DFT results

PBE+D3 run on red bronze KMo3O9 finished: net magnetic moment = 0.00 μB per atom
mBJ run on BaSnS2 (P21/c), on the r2SCAN+rVV10 structure finished: calculated least direct gap = 2.39 eV [lab value: band gap 2.4 eV (monoclinic)]
revPBE+D3 run on L21 Ru2MnSi finished: lattice constant a = 5.832 Å [lab value: a = 5.887 Å (L21, 298 K)]
HSE06+D3 run on L12 scandium trialuminide finished: formation energy = -0.52 eV per atom [lab value: formation enthalpy -174 kJ/mol (L12 ordered cubic, 300 K)]